Crystal & Space group & Case & experimental value & Functional & Remark & Result \\
\hline
TiSiO4 & F-43m & Hf substituting for Ti, 25% Hf & - & DFT-PBEsol & - & theoretical widest gap near the Fermi level 4.124 eV; theoretical gap between filled and empty levels 4.124 eV \\
Th3P4-type Hf$_{3}$N$_{4}$ & - & - & band gap 2.05 eV (soft X-ray absorption and emission spectroscopy) & WC & - & theoretical widest gap near the Fermi level 0.886 eV; theoretical gap between filled and empty levels 0.886 eV \\
Sn$_{2}$CN$_{2}$O & Pccn, No. 56 & - & - & DFT-HSE06 & - & theoretical widest gap near the Fermi level 2.127 eV; theoretical gap between filled and empty levels 2.127 eV \\
KCdCO3F & P-6c2 & neutral Cd vacancy, 42-atom cell & undoped KCdCO3F (P-6m2): optical gap 5.46 eV (powder, UV-vis diffuse reflectance) & DFT-HSE06 & - & theoretical widest gap near the Fermi level 4.170 eV; theoretical gap between filled and empty levels 0.000 eV; largest spin moment on one atom 0.226 μB \\
SiBiTe$_{3}$ & - & free-standing 2D crystal & - & v2-sregTM & - & theoretical widest gap near the Fermi level 1.593 eV; theoretical gap between filled and empty levels 1.593 eV \\
AlGa$_{5}$PAs$_{5}$ & Cm, No. 8 & - & - & vdW-DF2 & - & theoretical widest gap near the Fermi level 0.681 eV; theoretical gap between filled and empty levels 0.681 eV \\
SnKF$_{3}$ & R-3, No. 148 & substitutional O impurity at the F site, with 16.7% oxygen & - & DFT-HSE06 & - & theoretical widest gap near the Fermi level 2.187 eV; theoretical gap between filled and empty levels 1.642 eV; net spin moment of the cell 1 μB \\
Al$_{2}$B$_{2}$P$_{3}$Sb & R3m, No. 160 & - & - & DFT-HSE06 & - & theoretical widest gap near the Fermi level 1.236 eV; theoretical gap between filled and empty levels 1.236 eV \\
TlRuF$_{6}$ & R-3, No. 148 & substitutional Ti impurity at the Ru site, 1-in-4 replacement & - & MS0 & - & theoretical widest gap near the Fermi level 0.855 eV; theoretical gap between filled and empty levels 0.000 eV \\
Zn$_{4}$CdMgS$_{6}$ & R3m, No. 160 & neutral Zn antisite on the Cd site, cell size N$_{atoms}$ = 48 & - & DD-PBE0 & - & theoretical widest gap near the Fermi level 3.227 eV; theoretical gap between filled and empty levels 3.227 eV \\
ordered Ge$_{0.4375}$Si$_{0.5625}$ & Cm, No. 8 & substitutional Al impurity at the Si site (site 9 of 9), 1-in-27 replacement & - & DFT-HSE06 & - & theoretical widest gap near the Fermi level 0.979 eV; theoretical gap between filled and empty levels 0.000 eV \\
FeCuCl$_{3}$Br & P1, No. 1 & neutral Fe antisite on the Cu site, cell size N$_{atoms}$ = 24 & - & DFT-PBEsol & doubtful: the moment doesn't fit the electron count, so bands are partly filled on this k-mesh & theoretical widest gap near the Fermi level 0.522 eV; theoretical gap between filled and empty levels 0.000 eV \\